{"compound": "monoclinic Nb2Se3", "space_group": "P21/m, no. 11", "method": "PBE", "V/N [Å3/atom]": 20.6, "expt.": "volume 20.02 Å³/atom (diffraction)"}
{"compound": "trigonal GeSi7", "space_group": "P3m1, no. 156", "method": "PBEsol", "V/N [Å3/atom]": 20.3}
{"compound": "orthorhombic TaNbN2", "space_group": "Imm2, no. 44", "system": "[001] axis strained uniaxially by +2%", "method": "AM05", "V/N [Å3/atom]": 10.8}
{"compound": "orthorhombic Ti2CdPb", "space_group": "Pmmm, no. 47", "method": "PET-OMAD-S (machine-learned potential)", "V/N [Å3/atom]": 19.0}
{"compound": "trigonal CuCo2Ni", "space_group": "P3m1, no. 156", "method": "PET-OMat-S (machine-learned potential)", "V/N [Å3/atom]": 11.0}
{"compound": "GaAl2NAs2", "space_group": "P3m1", "method": "r2SCAN+rVV10", "V/N [Å3/atom]": 18.3}
{"compound": "cubic MnGa4", "space_group": "Im-3m, no. 229", "method": "SevenNet-0 (machine-learned potential)", "V/N [Å3/atom]": 17.6}
{"compound": "Hf2ZrTaSe8", "space_group": "P2/m", "system": "+0.5% uniaxial strain along [010]", "method": "r2SCAN+D3(BJ)", "V/N [Å3/atom]": 24.4}
{"compound": "monoclinic Pb5Zr3Ti2O15", "space_group": "Cm, no. 8", "system": "[100] axis strained uniaxially by +2%", "method": "PBEsol", "V/N [Å3/atom]": 13.7}
{"compound": "cubic Cd3ZnS4", "space_group": "P-43m, no. 215", "method": "PBEsol", "V/N [Å3/atom]": 23.3}
{"compound": "orthorhombic VNb2TaO8", "space_group": "Cmm2, no. 35", "system": "-1% (001) biaxial strain", "method": "PET-OMat-S (machine-learned potential)", "V/N [Å3/atom]": 12.0}
{"compound": "orthorhombic In2Ga2P3Sb", "space_group": "Amm2, no. 38", "system": "[100] axis strained uniaxially by -0.8%", "method": "PBE", "V/N [Å3/atom]": 25.8}
{"compound": "InGaN2", "space_group": "P-6m2", "method": "PBEsol", "V/N [Å3/atom]": 13.1}
{"compound": "orthorhombic MnSiN2", "space_group": "Pna21, no. 33", "system": "-1% (010) biaxial strain", "method": "PET-OMat-S (machine-learned potential)", "V/N [Å3/atom]": 11.0, "expt.": "unstrained MnSiN2 (Pna21): volume 10.83 Å³/atom (diffraction)"}
{"compound": "cubic Fe", "space_group": "Fm-3m, no. 225", "method": "PBE", "remark": "doubtful", "V/N [Å3/atom]": 10.2, "expt.": "Fe (Im-3m): volume 11.78 Å³/atom (298 K, diffraction)"}
{"compound": "tetragonal ScAlN2", "space_group": "P4/mmm, no. 123", "system": "at 9 GPa", "method": "PET-MAD-S 1.6 (machine-learned potential)", "V/N [Å3/atom]": 9.6}
{"compound": "tetragonal Cd2ZnSe3", "space_group": "I-4m2, no. 119", "system": "+1% (001) biaxial strain", "method": "PBE", "V/N [Å3/atom]": 27.8}
{"compound": "tetragonal RuCu2Al6", "space_group": "I4/mmm, no. 139", "system": "at 1.5 GPa", "method": "MACE-MPA-0 (machine-learned potential)", "V/N [Å3/atom]": 16.3}
{"compound": "hexagonal InSn", "space_group": "P63/mmc, no. 194", "system": "-1% (11-20) biaxial strain", "method": "PBE+D3(BJ)", "V/N [Å3/atom]": 29.0}
{"compound": "2H-SiC", "space_group": "P63mc, no. 186", "system": "initially wurtzite", "method": "r2SCAN+D3(BJ)", "V/N [Å3/atom]": 10.3, "expt.": "volume 10.34 Å³/atom (diffraction)"}
{"compound": "hexagonal ScTlS2", "space_group": "P63/mmc, no. 194", "method": "PET-OMAD-S (machine-learned potential)", "V/N [Å3/atom]": 22.2}
{"compound": "orthorhombic YScAlN3", "space_group": "Pmmm, no. 47", "method": "PET-MAD-S 1.6+D3(BJ) (machine-learned potential)", "V/N [Å3/atom]": 11.5}
{"compound": "tetragonal HfTa2C3", "space_group": "I4/mmm, no. 139", "method": "MACE-MPA-0 (machine-learned potential)", "V/N [Å3/atom]": 11.6}
{"compound": "orthorhombic TiWSi4", "space_group": "F222, no. 22", "system": "-1.6% (001) biaxial strain", "method": "PBE", "V/N [Å3/atom]": 13.6}
{"compound": "Co2Ge", "space_group": "Pnma", "method": "r2SCAN", "remark": "doubtful", "V/N [Å3/atom]": 11.4}
{"compound": "tetragonal MgZnO2", "space_group": "P-4m2, no. 115", "system": "+0.5% (001) biaxial strain", "method": "PET-MAD-S 1.6 (machine-learned potential)", "V/N [Å3/atom]": 11.8}
{"compound": "A15 Mo3Pt", "space_group": "Pm-3n", "system": "+2% biaxial strain in the (111) plane", "method": "PBE", "V/N [Å3/atom]": 15.9, "expt.": "unstrained Mo3Pt (Pm-3n): volume 15.50 Å³/atom (diffraction)"}
{"compound": "chalcopyrite ZnSiSb2", "method": "PBE", "V/N [Å3/atom]": 28.4}
{"compound": "tetragonal Cu2NF", "space_group": "P-4m2, no. 115", "system": "-1.5% (001) biaxial strain", "method": "PBE", "V/N [Å3/atom]": 11.9}
{"compound": "rhombohedral Zn7S4Se3", "space_group": "R3m, no. 160", "method": "PET-OMAD-S+D3(BJ) (machine-learned potential)", "V/N [Å3/atom]": 19.9}
{"compound": "cubic PbZrO3", "method": "PBEsol", "V/N [Å3/atom]": 14.2, "expt.": "PbZrO3 (Pbam): volume 14.27 Å³/atom (100 K, diffraction)"}
{"compound": "SrPbTi2O6", "space_group": "Imm2", "system": "-1.5% uniaxial strain along [001]", "method": "MACE-MPA-0 (machine-learned potential)", "V/N [Å3/atom]": 12.6}